monoclinic SnGeS4 (P2/m) / PBE0@PBE / theoretical band gap: 2.27 eV
YInGaAlN4 (Cm) / DFT (r2SCAN) / highest zone-centre vibration of the computed cell: 734.1 cm⁻¹ / energy of mixing from In2GaAlN4 and Y2GaAlN4 in the Cm structure: 5.458 meV/atom
MgGa2O4 (R3m), neutral Mg vacancy (4-fold site), 28-atom cell / DFT (PBEsol) / mean outward shift of the defect site's first shell of neighbours: 0.091 Å / largest shift of a host atom: 0.108 Å
K2NiF4-type VSr2O4, (001)-oriented surface, 6.3 Å film / AM05 / work function: 1.18 eV
hexagonal In2SeS (P63mc), isolated sheet, 3 layers / DFT-LDA (remark: doubtful) / ionization energy: 5.58 eV
2H-TaS2 (P63/mmc), sheet, 2 layers / PBE+D3(BJ) / mean distance to the nearest neighbour: 2.469 Å / height between the outermost atoms: 9.171 Å / mean spacing of the layers: 6.032 Å
monoclinic Ni4Fe (C2/m), (100)-oriented surface, 10.8 Å film / DFT (PBE) / surface energy: 2.27 J/m²
monoclinic Ni2BaAs2 (C2/m) / DFT (PBE) / density of states within about 0.2 eV of the Fermi level: 0.723 states/eV per atom
GaInSTe, isolated sheet / DFT (PBE) (remark: doubtful) / ionization energy: 5.36 eV
GeSiO4 (Cmmm), neutral Ge-on-Si antisite, 24-atom cell / PBE0 / theoretical widest gap near the Fermi level: 5.631 eV / theoretical gap between filled and empty levels: 5.631 eV
AgCd (Pm-3m), (110) surface, 7.0 Å film / DFT (r2SCAN) / work function: 4.33 eV
tetragonal Al4ThC4 (I4/m), point defect V_C⁰, 27-atom cell / DFT (r2SCAN) / density of states within about 0.4 eV of the Fermi level: 0.138 states/eV per atom
orthorhombic tridymite (SiO2) (C2221), (110) surface, 4.4 Å film / DFT-LDA / theoretical band gap: 5.74 eV; vs measured: bulk SiO2 (quartz, P3121): band gap = 9.0 eV (approximate)
trigonal MoWS4 (P-3m1), point defect Nb_W, 1 in 6 / rVV10 / theoretical widest gap near the Fermi level: 0.328 eV / theoretical gap between filled and empty levels: 0.000 eV; vs measured: undoped MoWS4 (alloy, P63/mmc): band gap = 1.4 eV (photoluminescence at ambient conditions)
Ca2PtZn (Amm2), (010) surface, 8.5 Å film / DFT-LDA / density of states within about 0.2 eV of the Fermi level: 0.540 states/eV per atom
rhombohedral Hf5C3N2 (R-3m), point defect V_C⁰ (site 2 of 2), 30-atom cell, from the pure elements / DFT (PBE) (remark: doubtful: it relaxed to a cell whose proportions differ from the given one's by over 8%) / formation energy: 1.35 eV
rhombohedral HfSiC2 (R3m), (11-20)-oriented surface, 8.2 Å film / DFT (PBEsol) / theoretical smallest direct gap: 0.836 eV
orthorhombic NiPdPtFe (Pmmm) / PET-OMat-S (machine-learned potential) / formation energy: -0.15 eV per atom
Mg4Ni3 (C2/m), (001) surface, 16.0 Å film / MACE-MPA-0 (machine-learned potential) / surface energy: 1.06 J/m²
orthorhombic Zr3SiO8 (Cmmm), point defect Nb_Zr (site 2 of 2), 1 in 6 / DFT (PBEsol) / substitution energy: 2.52 eV
HfSeTe, isolated sheet / RPBE / work function: 4.56 eV
C14 Fe2Sc (P63/mmc), point defect Cu_Fe (site 1 of 2), 12.5% Cu / DFT (PBEsol) / lattice constant a: 4.820 Å / lattice constant c: 8.025 Å / mean distance from the doped site to its 6 nearest neighbours: 2.488 Å / change in volume per atom: 1.153 %
rhombohedral GaInNAs (R3m), (11-20)-oriented surface, 3.6 Å film / DFT-LDA (remark: doubtful: it includes the strain energy of another functional's geometry) / surface energy: 0.14 J/m²
antifluorite K2S, (111)-oriented surface, 17.0 Å film / DFT (PBE) (remark: doubtful: it includes the strain energy of another functional's geometry) / surface energy: 0.17 J/m²
hexagonal NiSe (P63/mmc), (10-10)-oriented surface, 12.6 Å film / DFT (PBEsol) / surface energy: 0.65 J/m²
zinc-blende CdS (F-43m) / DFT (PBE) / volume: 25.9 Å³ per atom; vs measured: volume = 24.81 Å³/atom (diffraction)
GaAlP2 (P-4m2), (100) surface, 17.3 Å film / DFT-LDA / surface energy: 1.05 J/m²
Ba2TiSnO6 (Fm-3m) / HSE03 (remark: doubtful: it includes the strain energy of another functional's geometry) / energy of mixing from BaSnO3 and BaTiO3 in the Pm-3m structure: -8.003 meV/atom
rhombohedral CoPtOSe (R3m), (11-20)-oriented surface, 6.1 Å film / DFT (PBEsol) / electron affinity: 4.95 eV
orthorhombic In2AlYN4 (Cmmm) / DFT (PBE) / volume: 12.3 Å³ per atom
orthorhombic ScHO2 (Cmc21) / rev-vdW-DF2 (remark: doubtful) / hole mass (harmonic mean over directions): 1.127 m_e
InGa3N4 (P3m1), neutral In vacancy, 32-atom cell / RPBE+D3 (remark: doubtful: the moment doesn't fit the electron count, so bands are partly filled on this k-mesh) / net spin moment of the cell: 2.598 μB / largest spin moment on one atom: 0.229 μB